DFT results

Cu2PdZn [P4/mmm] by r2SCAN meta-GGA → atomic volume 12.8 Å³ per atom
AsBaCoO6 [P312] by DFT (PBEsol) → atomic volume 13.3 Å³ per atom
CdSTe3Zn3 [Cm] by HSEsol+SOC → atomic volume 26.9 Å³ per atom
CLiNO [Cmcm] by r2SCAN+D4 → atomic volume 10.6 Å³ per atom
Cu3Sn [P63/mmc], -1% biaxial strain in the (0001) plane by PET-OMAD-S (machine-learned potential) → atomic volume 13.7 Å³ per atom; vs lab value: unstrained Cu3Sn (Cmcm): volume 14.28 Å³/atom (293 K, diffraction)
I6Mn2Pb [C2/m] by r2SCAN+rVV10 → atomic volume 36.8 Å³ per atom
AgCu2 [P63/mmc] by DFT (PBEsol) → atomic volume 13.3 Å³ per atom
In2Rh [Cmc21], uniaxial strain ∥ [001]: -3% by HSE06 hybrid DFT → atomic volume 21.9 Å³ per atom
Hg4Mg2S3Se3 [P1] by WC → atomic volume 26.4 Å³ per atom
Pd2PtV [P4/mmm] by DFT (PBEsol) → atomic volume 14.2 Å³ per atom
Hf2RuN3 [I4/mmm] by OFR2 → atomic volume 11.0 Å³ per atom
GeSn [P-3m1] by r2SCAN meta-GGA → atomic volume 29.0 Å³ per atom
Ga2Zr [P6/mmm] by DFT-LDA → atomic volume 16.9 Å³ per atom; vs lab value: Ga2Zr (Cmmm): volume 17.69 Å³/atom (diffraction)
SeOCl2 [P21/m] by HSE06+D3 → atomic volume 27.1 Å³ per atom
HgMg2S2Se [R3m] by r2SCAN+D3(BJ)-ATM → atomic volume 24.6 Å³ per atom
CaIr6LaTi4 [I4/mmm] by r2SCAN meta-GGA → atomic volume 16.9 Å³ per atom
GaP [P63/mmc] by r2SCAN meta-GGA → atomic volume 16.9 Å³ per atom; vs lab value: GaP (F-43m): volume 20.24 Å³/atom (diffraction)
HfSnS4 [Pnc2] by rSCAN → atomic volume 22.1 Å³ per atom
Na2SrSiO4 [I-42m] by DFT (PBEsol) → atomic volume 13.0 Å³ per atom
ScW10Y [C2/m] by r2SCAN+SOC → atomic volume 16.8 Å³ per atom
GeMgSe2 [R-3m] by PET-OMat-S (machine-learned potential) → atomic volume 22.1 Å³ per atom
IrPtAl2 [Cmme] by HISS → atomic volume 14.0 Å³ per atom
Cl4Cs2Yb [I4/mmm] by DFT (PBEsol) → atomic volume 34.4 Å³ per atom
Cu2HOCl [P4mm] by HSE06+D3(BJ) → atomic volume 12.5 Å³ per atom